| Formula | Symmetry | System | expt. | Functional | Remark | Result |
|---|---|---|---|---|---|---|
| Na2In2GeS6 | Cc | - | a = 12.165, b = 7.821, c = 12.236 Å (single crystal, 293 K, single-crystal X-ray diffraction, on the paper's own axes) | LAK | - | a-axis length 12.336 Å; b-axis length 7.828 Å; lattice constant c 12.522 Å; unit cell parameter beta 109.43 degrees |
| K3B6O10Cl | R3m | on the r2SCAN structure | - | HSE06 with spin-orbit coupling | - | calculated electronic band gap 6.9 eV |
| CdCl2-type CoCl2 | R-3m | on the r2SCAN+U+rVV10 structure | optical gap = 3.35 eV (single crystal, charge-transfer absorption edge) | hybrid DFT (HSE06) | - | calculated direct gap Eg^dir 4.25 eV |
| Pd2HfGa | Fm-3m | - | - | OFR2 | - | cell volume per atom 16 A^3/atom |
| trippkeite (CuAs2O4) | - | - | - | PBE+D3 | - | elastic constant C33 136 GPa; elastic constant C44 4.2 GPa; elastic constant C66 23.0 GPa |
| orthorhombic LiGaS2 | - | - | band gap = 4.15 eV | BEEF-vdW | - | calculated electronic band gap 3.0 eV |
| gamma-CuBr | F-43m | - | zone-centre TO phonon = 133 cm⁻¹ (zincblende, single crystal, Raman scattering) | hybrid DFT (HSE06) | - | Γ-point TO mode frequency 126 cm⁻¹ |
| alpha-MnS | Fm-3m | - | formation enthalpy = -51.2 kcal/mol (α, 298 K) | hybrid DFT (HSE06) | - | formation energy -1.2 eV per atom |
| B1 GdN | - | - | a = 4.99 Å (NaCl type) | HSE06+D3 | - | a-axis length 4.916 Å |
| Na2ZnSn2S6 | Fdd2 | - | a = 12.951, b = 23.58, c = 7.285 Å (293 K, diffraction, on the paper's own axes) | DFT-PBEsol | - | a-axis length 12.977 Å; b-axis length 23.403 Å; lattice constant c 7.268 Å |
| Sr2SnSe5 | P21212 | - | - | optB86b-vdW | - | formation energy -1.2 eV per atom |
| Cs2CuNbSe4 | Fddd | - | - | r2SCANh | - | calculated electronic band gap 2.5 eV |
| chalcopyrite ZnGeP2 | I-42d | - | bulk modulus = 79 GPa (energy-dispersive x-ray diffraction in a diamond anvil cell) | RPBE, under hydrostatic pressure | - | bulk modulus K 68 GPa |
| γ-TiAl | - | - | TiAl (γ, P4/mmm): shear modulus = 75.7 GPa (298 K), Young's modulus = 170 GPa (298 K, approximate), Poisson's ratio = 0.238 | rev-vdW-DF2 | - | aggregate shear modulus 70.1 GPa; isotropic modulus of elasticity E 175 GPa; isotropic transverse contraction ratio 0.251; elastic constant C11 205 GPa; elastic constant C12 61.0 GPa; elastic constant C13 87.7 GPa |
| MnAl2O4 spinel | Fd-3m | - | ordered moment = 3.3 μB (spinel, for Mn, neutron diffraction) | BLYP | - | site-resolved spin magnetic moment of Mn 3.90 μB |
| CaV2O6 | C2/m | - | - | B3LYP | it relaxed far from the starting structure | clamped-ion dielectric permittivity ε(∞) 3.31 |
| Sr2YNbO6 | P21/c | - | band gap = 3.9 eV (powder, diffuse reflectance) | DFT (r2SCAN) | - | calculated electronic band gap 3.8 eV |
| rutile MnF2 | P42/mnm | - | band gap = 9.0 eV (rutile) | BEEF-vdW | - | calculated electronic band gap 2.7 eV |
| monoclinic CrCl3 | - | - | CrCl3 (hexagonal): ordered moment = 2.7 μB (for Cr, neutron diffraction) | PBE+D3 | D3 may have made this false | site-resolved spin magnetic moment of Cr 2.64 μB |
| rock salt YbS | Fm-3m | - | zone-centre TO phonon = 199 cm⁻¹ (IR) | r2SCAN+D3 | - | Γ-point TO mode frequency 237 cm⁻¹ |
| Pb7Bi4Se13 | C2/m | - | - | LAK | - | formation energy -0.5 eV per atom |
| ScAu2 | I4/mmm | - | - | BLYP | - | cell volume per atom 20 A^3/atom |
| laurite (RuS2) | - | - | volume = 14.72 Å³/atom (diffraction) | DFT-PBE | - | cell volume per atom 15 A^3/atom |
| Zr2Co | I4/mcm | - | a = 6.36, c = 5.514 Å (303 K, powder XRD) | BLYP | - | a-axis length 6.374 Å; lattice constant c 5.671 Å |